Pb3HgTaP4 (lead mercury tantalum phosphide) (P-43m, cubic), pressurized to 8 GPa by r2SCAN meta-GGA => V/N 25.7 A^3/atom
Ag (Fm-3m), +1.5% uniaxial strain along [110] by EAM (force field) => V/N 17.2 A^3/atom [experimental value: unstrained Ag (Fm-3m): volume = 17.05 Å³/atom (293 K, diffraction)]
W2MoO9 (tungsten molybdenum oxide) (P-3m1, trigonal) by PET-OMat-S (machine-learned potential) => V/N 14.2 A^3/atom
Ti6GaAs (titanium gallium arsenide) (P-6m2, hexagonal), +2% equibiaxial strain in (0001) by SevenNet-l3i5 (machine-learned potential) => V/N 16.3 A^3/atom